First-principles data

According to r2SCAN meta-GGA, tetragonal Ni2Sc2Zr (space group No. 127) has an absolute value of the nuclear quadrupole coupling constant of zirconium of 18.9 MHz, a highest Zr NQR frequency of 5.68 MHz, a principal component of the electric field gradient at the nickel site of 7.16 ×10²¹ V/m², a Ni quadrupolar asymmetry parameter ηQ of 0.38, an absolute value of the nuclear quadrupole coupling constant of nickel of 28.0 MHz and a highest Ni NQR frequency of 14.4 MHz.

According to r2SCAN meta-GGA, hexagonal BMg3Rh3Zn2 (space group No. 189) has a Rh 4d contribution to N(EF) in states per eV per Rh atom of 0.28, a Zn 3d contribution to N(EF) in states per eV per Zn atom of 0.004 and a B 2p contribution to N(EF) in states per eV per B atom of 0.18.

At the r²SCAN+rVV10 level, AgTaO(SeO3)2 (space group Cmcm) shows an in-plane effective electron mass m*e,∥ of 1.1 m0, a DOS effective mass md* of the conduction band of 3.3 m0, an effective conduction band density of states (300 K) of 1.5e+20 cm⁻³, an energy difference between the first and second conduction bands of 0.00 eV, a hole eff. mass of 7.1 m0 and a hole effective mass parallel to the layers of 4.9 m0.

At the r²SCAN+U+rVV10 level, trigonal Cl6InRbV (space group No. 163) shows an electron effective mass of 1.20 m0.

According to r²SCAN+rVV10, SmSbTe (space group P4/nmm) has a reflectance dip wavelength of 560 nm and a reflectance at the dip minimum of 28 %.

In the lab, S5Sn2Tl2 (C2/c) shows a volume of 25.97 Å³/atom (diffraction). At the r²SCAN+rVV10 level, monoclinic S5Sn2Tl2 (space group No. 15) shows a volume per atom of 26 Å^3/atom.

At the r2SCAN meta-GGA level, tetragonal CeOsSi (space group No. 129) shows an optical dielectric constant (real part, 633 nm) of 3.3 and a dielectric loss factor ε″ at 633 nm wavelength of 15.

According to r²SCAN+rVV10, monoclinic Cl5GeKSr (space group No. 15) has a number of electrons in occupied 3p states per K atom of 6.0, a mean energy of the filled potassium 3p states measured from the valence band edge of -12.12 eV, a number of electrons in occupied 4s states per Ge atom of 1.9, a mean energy of the filled germanium 4s states measured from the valence band edge of -5.40 eV, a number of electrons in occupied 4p states per Ge atom of 1.6 and a number of electrons in occupied 3p states per Cl atom of 5.6.

According to r²SCAN+rVV10, monoclinic Ag2CdGeSe3Te (space group No. 8) has a hydrostatic pressure coefficient of the energy gap of 53.9 meV/GPa, a calculated hydrostatic deformation potential of the gap (dE_g/dlnV) of -2.49 eV, a calculated hydrostatic deformation potential of the lowest direct gap (dE/d ln V) of -2.49 eV and a bulk modulus B of 46.2 GPa.

According to r2SCAN meta-GGA, tetragonal Ba4C2CuNaO10 (space group No. 121) has a principal component of the electric field gradient at the sodium site of 0.78 ×10²¹ V/m², a Na quadrupolar asymmetry parameter ηQ of 0.00, an absolute value of the nuclear quadrupole coupling constant of sodium of 1.96 MHz, a highest Na NQR frequency of 0.979 MHz, a principal component of the electric field gradient at the barium site of 4.02 ×10²¹ V/m² and a Ba quadrupolar asymmetry parameter ηQ of 0.71.

At the r²SCAN+U level, tetragonal FeO6TaZr (space group No. 102) shows a net magnetization of 0.0 Bohr magnetons per atom.

At the r2SCAN meta-GGA level, tetragonal AlBNb4 (space group No. 124) shows an interband part of Im ε(ω) at a photon energy of 0.5 eV of 50, an interband part of Im ε(ω) at a photon energy of 0.75 eV of 39, an interband part of Im ε(ω) at a photon energy of 1 eV of 36, an interband part of Im ε(ω) at a photon energy of 1.25 eV of 39, an interband part of Im ε(ω) at a photon energy of 1.5 eV of 35 and an interband part of Im ε(ω) at a photon energy of 2 eV of 31.